PBEsol gives hexagonal WC in P-6m2 (+2.4% shear strain between [1-100] and [11-20]) (remark: without LO-TO splitting) a highest Γ-point phonon frequency of 627 cm⁻¹. In the lab, ZnS (F-43m) shows a highest zone-centre phonon of 278 cm⁻¹ (at 16 K, by Raman scattering). PET-OMat-S+D3(BJ) (machine-learned potential) gives 4H-ZnS in P63mc (remark: without LO-TO splitting) a highest Γ-point phonon frequency of 344 cm⁻¹. SevenNet-0+D3(BJ) (machine-learned potential) predicts that MgAl2S4 in Fd-3m (remark: without LO-TO splitting) has a highest Γ-point phonon frequency of 435 cm⁻¹. MACE-MPA-0 (machine-learned potential) gives CuZnO₂ in P4/nmm, no. 129 (remark: without LO-TO splitting) a highest Γ-point phonon frequency of 560 cm⁻¹. Measurements on AlN (F-43m) find a highest zone-centre phonon of 646 cm⁻¹ (film, infrared spectroscopic ellipsometry). PBE gives wurtzite AlN (in the GaN lattice) (remark: without LO-TO splitting) a highest Γ-point phonon frequency of 632 cm⁻¹. rev-vdW-DF2 gives ScBN₂ in P-6m2, no. 187 (remark: without LO-TO splitting) a highest Γ-point phonon frequency of 950 cm⁻¹. PET-MAD-S 1.6+D3(BJ) (machine-learned potential) predicts that LiNbO3-type LiTaO₃ (remark: without LO-TO splitting) has a highest Γ-point phonon frequency of 914 cm⁻¹. PET-OMat-S (machine-learned potential) predicts that Fe₂AsBr in R-3m, no. 166 (remark: without LO-TO splitting) has a highest Γ-point phonon frequency of 287 cm⁻¹. Measurements on unstrained GaSe (γ, R3m) find a highest zone-centre phonon of 307.4 cm⁻¹ (single crystal, 298 K, A1 mode, Raman scattering). rVV10 predicts that γ-GaSe (+3% (0001) biaxial strain) (remark: without LO-TO splitting) has a highest Γ-point phonon frequency of 274 cm⁻¹. Experimentally, BiTe (P-3m1) has a highest zone-centre phonon of 128 cm⁻¹ (film, Raman at room temperature). PET-OMAD-S (machine-learned potential) gives BiTe in Fm-3m, no. 225 (remark: without LO-TO splitting) a highest Γ-point phonon frequency of 108 cm⁻¹. PBEsol predicts that In₂AsP in P-4m2, no. 115 (-2.4% (001) biaxial strain) (remark: without LO-TO splitting) has a highest Γ-point phonon frequency of 307 cm⁻¹. PET-MAD-S 1.6 (machine-learned potential) predicts that ReO3-type WO₃ (+3% uniaxial deformation along [111], cell otherwise fixed) (remark: without LO-TO splitting) has a highest Γ-point phonon frequency of 542 cm⁻¹. Experiment gives AgGaS2 (I-42d) a highest zone-centre phonon of 368 cm⁻¹ (a transverse E mode). PBE gives AgGaS₂ in R3m, no. 160 (remark: without LO-TO splitting) a highest Γ-point phonon frequency of 349 cm⁻¹. GFN1-xTB (tight binding) gives B₄NPAs₂ in Pmm2, no. 25 (remark: without LO-TO splitting) a highest Γ-point phonon frequency of 1108 cm⁻¹. MACE-MPA-0 (machine-learned potential) gives Ag₃Cu₃Ga₂ in P-6m2, no. 187 (remark: without LO-TO splitting) a highest Γ-point phonon frequency of 195 cm⁻¹. PET-OMat-S (machine-learned potential) gives YSc₂Al₂N₅ in R-3m, no. 166 (remark: without LO-TO splitting) a highest Γ-point phonon frequency of 677 cm⁻¹. PBEsol predicts that Cd₃Be₃S₅Se in P3m1, no. 156 (remark: without LO-TO splitting) has a highest Γ-point phonon frequency of 634 cm⁻¹. PBEsol predicts that CsKCl₂ in R-3m, no. 166 (pressurized to 6 GPa) (remark: without LO-TO splitting) has a highest Γ-point phonon frequency of 205 cm⁻¹. PBEsol gives TiGeO₄ in Cmmm, no. 65 (remark: without LO-TO splitting) a highest Γ-point phonon frequency of 799 cm⁻¹. rev-vdW-DF2 predicts that SnPtS₂Se₂ in P-3m1, no. 164 (remark: without LO-TO splitting) has a highest Γ-point phonon frequency of 312 cm⁻¹. Experimentally, ZnCO3 (R-3c) at ambient pressure has a highest zone-centre phonon of 1408 cm⁻¹ (powder, Raman). PBEsol gives calcite-type ZnCO₃ (pressurized to 10 GPa) (remark: without LO-TO splitting) a highest Γ-point phonon frequency of 1450 cm⁻¹. LDA predicts that Sn₂GeSi in Pmm2, no. 25 (+1% (001) biaxial strain) (remark: without LO-TO splitting) has a highest Γ-point phonon frequency of 338 cm⁻¹. PET-OMat-S (machine-learned potential) predicts that SnTiS₄ in P-4m2, no. 115 (remark: without LO-TO splitting) has a highest Γ-point phonon frequency of 361 cm⁻¹. Experiment gives unstrained In2O3 (R-3c) a highest zone-centre phonon of 590.3 cm⁻¹ (powder, room-temperature Raman scattering). PBE predicts that corundum-type In2O3 in R-3c (-1% biaxial strain in the (0001) plane) (remark: without LO-TO splitting) has a highest Γ-point phonon frequency of 578 cm⁻¹. When unstrained GaS (layered hexagonal, P63/mmc) is measured, the highest zone-centre phonon is 359 cm⁻¹ (Raman spectroscopy). PET-OMAD-S+D3(BJ) (machine-learned potential) predicts that beta-GaS in P63/mmc (+3% biaxial strain in the (0001) plane) (remark: without LO-TO splitting) has a highest Γ-point phonon frequency of 347 cm⁻¹. r²SCAN predicts that an ultrathin sheet of CdF₂ (remark: without LO-TO splitting) has a highest Γ-point phonon frequency of 324 cm⁻¹. Measurements on Si0.75Ge0.25 (diamond-type random alloy, Fd-3m) find a highest zone-centre phonon of 502 cm⁻¹ (film, 300 K, Raman scattering). PET-OMAD-S (machine-learned potential) predicts that GeSi₃ in R3m, no. 160 (remark: without LO-TO splitting) has a highest Γ-point phonon frequency of 488 cm⁻¹. MACE-MPA-0 (machine-learned potential) predicts that TiTaC₂ in Pmmn, no. 59 (+1.6% strain applied along the [100] axis) (remark: without LO-TO splitting) has a highest Γ-point phonon frequency of 667 cm⁻¹. PET-OMat-S (machine-learned potential) gives Sn₂CGe in P3m1, no. 156 (remark: without LO-TO splitting) a highest Γ-point phonon frequency of 603 cm⁻¹. When unstrained SnO2 (rutile, P42/mnm) is measured, the highest zone-centre phonon is 777 cm⁻¹ (single crystal, B2g mode). SevenNet-0 (machine-learned potential) predicts that SnO₂ in P4₂/mnm, no. 136 (in the RuO₂ lattice) (remark: without LO-TO splitting) has a highest Γ-point phonon frequency of 896 cm⁻¹. PBE predicts that vacancy-ordered double perovskite Rb₂PdCl₆ (remark: without LO-TO splitting) has a highest Γ-point phonon frequency of 323 cm⁻¹. PET-OMat-S+D3(BJ) (machine-learned potential) gives Al2PAs in R3m (on the lattice of Ga2PAs) (remark: without LO-TO splitting) a highest Γ-point phonon frequency of 423 cm⁻¹.